Simulation summary

Formula, Symmetry, System, Theory, Remark, Result, observed
Al4InP4As, R3m, -, DFT-HSE06, -, lowest Γ-point phonon frequency excluding acoustic modes (imaginary reported as negative) 52.27 cm-1, -
Sn2Ir2Ag, P-3m1, -, r²SCAN+SOC, -, calculated energy band gap 0.00 eV, -
Al3Cu, C2/c, -, DFT-r2SCAN, -, ρ(300 K) 5.1 μΩ·cm, -
ZnCs2O2, Ibam, -, DFT-PBEsol, doubtful, directional harmonic mean hole mass ⟨1/mh*⟩⁻¹ 2.620 m₀, -
BaAuAl6, P4/mmm, -, DFT-PBEsol, -, calculated energy band gap 0.00 eV, -
MoNbSi4, C2/m, at 3 GPa, DFT-PBEsol, without LO-TO splitting, maximum zone-center phonon frequency (no LO-TO splitting) 404 cm-1, -
Bi2Te3-type indium sesquitelluride, -, -, HSE06+D3(BJ), -, volume per atom 28.9 Å3/atom, In2Te3 (F-43m): volume = 35.18 Å³/atom (diffraction)
GaIr2W, P4/mmm, -, DFT-HSE06, -, calculated energy band gap 0.00 eV, -